Calculated properties

[r²SCAN] Ba1 Cu2 W1 [P-3m1]: enthalpy of formation = 0.04 eV atom⁻¹
[r2SCAN+rVV10] Hg1 In4 Se9 Zn2 [P1]: net spin moment = 0.00 μB/atom
[r²SCAN] Co1 Ga2 Mn1 [P4/mmm]: volume = 13.1 A^3/atom; vs lab value: Co1 Ga2 Mn1 (Fm-3m): volume = 12.47 Å³/atom (diffraction)
[r2SCAN+U+rVV10] AgMnSbO4F2 [P-1]: calculated density = 6.07 g/cm³, ΔE vs. competing phases = 32 meV per atom
[r²SCAN] ordered Ta0.5Nb0.5Ir3 [P4/mmm]: calculated E_gap = 0.00 eV
[r2SCAN+rVV10] Ag2ZnCoS3 [C2]: calculated density = 5.25 g/cm³, ΔE vs. competing phases = 165 meV per atom, cohesive energy of the solid = 3.52 eV atom⁻¹
[r²SCAN] Co3 H5 Ti2 V1 [P4/nmm]: bulk modulus = 176 GPa
[r2SCAN+rVV10] Co1 S6 Ti1 W2 [Pbcm]: net spin moment = 0.00 μB/atom
[r²SCAN] Fe3 Ga1 Ge2 Ti3 [P-62m]: enthalpy of formation = -0.44 eV atom⁻¹
[r2SCAN+rVV10] La1 O5 W1 [P-1]: enthalpy of formation = -2.76 eV atom⁻¹
[r2SCAN+rVV10] Hf1 Mg1 Pt2 Sb2 [R3m]: calculated density = 11.03 g/cm³, ΔE vs. competing phases = 16 meV per atom, cohesive energy of the solid = 5.31 eV atom⁻¹, electronic density of states at the Fermi level N(E_F) = 0.01 per eV per atom
[a learned potential, on a structure that the potential relaxed and DFT didn't] B1 C2 Sr1 [P4/mbm]: volume of the MLFF-optimized structure without DFT optimization = 13.51 A^3/atom, MLIP formation energy (MLIP-relaxed structure, no DFT relaxation) = -0.237 eV atom⁻¹, MLIP energy above competing phases (MLIP-relaxed structure, no DFT relaxation) = 76 meV per atom
[r2SCAN+rVV10] MgHg7Te8 [F-43m], (100) surface: VBM depth below vacuum = 5.35 eV
[r2SCAN+U] HTB-FeF3: volume = 14.9 A^3/atom; vs lab value: FeF3 (R-3c): volume = 12.98 Å³/atom (diffraction)
[r²SCAN] orthorhombic PtSi [Pnma]: enthalpy of formation = -0.69 eV atom⁻¹; vs lab value: formation enthalpy = -120 kJ/mol (298.15 K)
[r²SCAN] Bi1 Nb1 O4 [P213]: shear modulus = 18 GPa, Young's modulus of elasticity = 45 GPa